Computed values

Sc2InAlN4 (R-3m), +1.5% biaxial strain in the (0001) plane
functional: r²SCAN
ε⊥ (normal to the (0001) plane): -0.660 %

Ba2Sb (Fm-3m), same cell size and shape as Ba2As
functional: HSE
average DOS within approximately ±0.2 eV of the Fermi level: 0.448 states/eV per atom
average Fermi velocity: 5.242 10⁵ m/s

BeCd3S2Se2 (R3m)
functional: GGA-PBEsol
computed band gap Eg: 0.83 eV

copper germanium selenide (Cmc2_1)
functional: PET-MAD-S 1.6 (machine-learned potential)
incompressibility: 63 GPa

Al2Ga2P3Sb (C2), 6 GPa
functional: HSE
a-axis lattice constant: 12.30 angstrom
unit-cell edge length b: 5.517 angstrom
lattice parameter c: 5.517 angstrom
volumetric mass density: 4.048 g cm⁻³
mean nearest-neighbour (NN) spacing: 2.352 angstrom
minimum distance from Sb to its nearest neighbors: 2.541 angstrom

C2HgN2S2 (C2/m), at 1.5 GPa
functional: rVV10
remark: without LO-TO splitting
ω_max(Γ): 2063 1/cm
measured: C2HgN2S2 (C2/m) at ambient pressure: highest zone-centre phonon 2112 cm⁻¹ (Raman spectroscopy)

Ag2InSnSb2 (R3m), -1.5% uniaxial strain along [0001]
functional: HSEsol
volume per atom: 24.8 Å³ per atom

FeNi10Pt (C2/m), -2.4% uniaxial deformation along [010]
functional: r²SCAN
volume per atom: 11.1 Å³ per atom

InRhRuTi (F-43m)
functional: GGA-PBEsol
remark: without LO-TO splitting
ω_max(Γ): 215 1/cm

SnSe2 (I-42d), -4.5% uniaxial strain along [110]
functional: PET-OMat-S (machine-learned potential)
remark: without LO-TO splitting
ω_max(Γ): 231 1/cm

C5NbSi4 (P3m1)
functional: MACE-MPA-0 (machine-learned potential)
remark: doubtful: the cell is unstable against strain in DFT
elastic tensor component C44: 80.84 GPa
Poisson's ratio from the Hill-averaged bulk and shear moduli: 0.274
polycrystalline longitudinal sound velocity: 9.277 km s⁻¹
vt (polycrystal): 5.178 km s⁻¹
θD^el: 763.6 K

CuMgPd2 (P4/mmm), same cell size and shape as MgPtPd2
functional: HSE
average DOS within approximately ±0.2 eV of the Fermi level: 0.288 states/eV per atom
average Fermi velocity: 8.792 10⁵ m/s

Ca6SeTe5 (C2/m)
functional: r²SCAN
computed band gap Eg: 1.99 eV

AlBi4Ga6P3 (R3m)
functional: PET-OMAD-S (machine-learned potential)
polycrystalline shear modulus in the Voigt-Reuss-Hill approximation: 22.13 GPa
aggregate Young's modulus Y (VRH): 58.05 GPa
elastic tensor component C11: 80.06 GPa
elastic tensor component C12: 35.34 GPa
elastic tensor component C13: 33.02 GPa
elastic tensor component C33: 101.2 GPa

zinc silicon nitride (R-3m)
functional: LDA
elastic tensor component C13: 105.0 GPa
elastic tensor component C33: 538.7 GPa
elastic tensor component C44: 80.01 GPa
Poisson's ratio from the Hill-averaged bulk and shear moduli: 0.268
polycrystalline longitudinal sound velocity: 8.719 km s⁻¹
vt (polycrystal): 4.907 km s⁻¹

Sr2Mg3CdIn2Sn2 (C2)
functional: PET-OMAD-S (machine-learned potential)
incompressibility: 40 GPa

Ba6S5Te (C2/m)
functional: GGA-PBEsol
frequency of the lowest Γ-point optical mode (negative values denote imaginary frequencies): 61.90 1/cm

isoferroplatinum (FePt3)
functional: HSE
remark: not the ground state
volume per atom: 14.7 Å³ per atom
measured: volume 14.42 Å³/atom (diffraction)

NOP (I2_12_12_1), +1.6% uniaxial deformation along [100]
functional: r2SCAN+D4
static dielectric constant ε0: 6.0

fluorite-type LaH2 (Fm-3m), +1% biaxial strain in the (110) plane
functional: PET-OMat-S (machine-learned potential)
strain energy: 1.229 meV atom⁻¹
direction-averaged in-plane stress σip (positive for tension): 1.264 GPa

MgTl2SiTe4 (I-42m)
functional: AM05
frequency of the lowest Γ-point optical mode (negative values denote imaginary frequencies): 21.82 1/cm

BaPb3Se4 (Cmmm)
functional: HLE17
computed lowest direct bandgap: 1.567 eV

3R-molybdenum disulfide, biaxially strained by -1.6% in the (0001) plane
functional: CHGNet 0.3.0+D3(BJ) (machine-learned potential)
volume per atom: 17.1 Å³ per atom
measured: unstrained MoS2 (R3m): volume 17.73 Å³/atom (diffraction)

Ti3Pt2Al (P4/mmm)
functional: HSE
volume per atom: 15.4 Å³ per atom